Calculated properties

AlGa2PAs2 in Imm2 | HSE | average volume per atom: 22.0 A^3/atom
In4Te2SeS in R3m, Sn_In (site 1 of 4), 1 of 16 replaced | PBEsol+D3(BJ) (remark: doubtful: it includes the strain energy of another functional's geometry) | substitution energy: 0.82 eV
ScSiSe3 in R-3, 2D slab, 1L | rVV10 | hole effective mass (harmonic mean over directions): 0.302 m₀
AlInTe3 in P21/c | r²SCAN | lattice parameter a: 7.516 angstrom | cell length b: 8.244 angstrom | c: 13.48 angstrom | theoretical density: 4.977 g/cm3 | average nearest-neighbour interatomic distance: 2.665 angstrom | angle β between the conventional lattice vectors a and c: 123.0 degrees
AlAgO2 in P63/mmc, Li_Al, 1 of 8 replaced | DFT-LDA (remark: doubtful: the moment doesn't fit the electron count, so bands are partly filled on this k-mesh) | total spin moment per cell: 1.052 μ_B | highest spin magnetic moment among all atomic sites: 0.077 μ_B
In3AlCu2Ag in Amm2 | r²SCAN | theoretical density: 7.745 g/cm3 | average nearest-neighbour interatomic distance: 2.743 angstrom | lattice parameter a: 4.230 angstrom | cell length b: 4.233 angstrom | c: 29.04 angstrom | mean bond length at the Al site for 12-fold coordination: 3.041 angstrom
Sn2Si3 in Cm, As_Sn (site 1 of 4), 1 of 12 replaced | HSE03 | density of electronic states g(E) within roughly 0.4 eV on either side of the Fermi level: 0.175 states/eV per atom
beta-OsP4 in P-1 | r²SCAN | average volume per atom: 15.7 A^3/atom
AgGe2P3 in Cc | r²SCAN | mean bond length at the P site for 4-fold coordination: 2.386 angstrom
(11-20)-oriented Al2YbSi2 surface in P-3m1, 12.4 Å slab | HSE | WF: 3.84 eV
GaS in R-3m, Li_Ga, 1 of 14 replaced | rVV10 | calculated largest energy gap near the Fermi level: 0.522 eV | calculated energy of the lowest unoccupied state relative to the highest occupied state: 0.522 eV; vs experiment: GaS (3-layer polytype, R-3m): band gap = 2.55 eV (film, room-temperature photoluminescence)
SnGaAg2Sr in Imm2 | r²SCAN | density of electronic states g(E) within roughly 0.2 eV on either side of the Fermi level: 0.446 states/eV per atom
V2Pt3S3Se7, neutral Se vacancy (site 6 of 7) in a sheet, 30-atom cell | HSEsol (remark: doubtful: the moment doesn't fit the electron count, so bands are partly filled on this k-mesh) | calculated largest energy gap near the Fermi level: 0.446 eV | calculated energy of the lowest unoccupied state relative to the highest occupied state: 0.000 eV | total spin moment per cell: 2.666 μ_B | highest spin magnetic moment among all atomic sites: 1.328 μ_B
IrFr3F6 in Fm-3m, V_Ir (q = 0), supercell size: 40 atoms | GGA-PBEsol | total spin moment per cell: 3 μ_B | highest spin magnetic moment among all atomic sites: 0.555 μ_B
(100)-oriented InCu3 surface in I4/mmm, 7.6 Å slab | mBEEF (remark: doubtful) | WF: 4.48 eV
Bi2Ir in C2/m | HISS | calculated band gap: 0.00 eV; vs experiment: Bi2Ir (monoclinic, P21/c): band gap = 0 eV (a metal, no gap)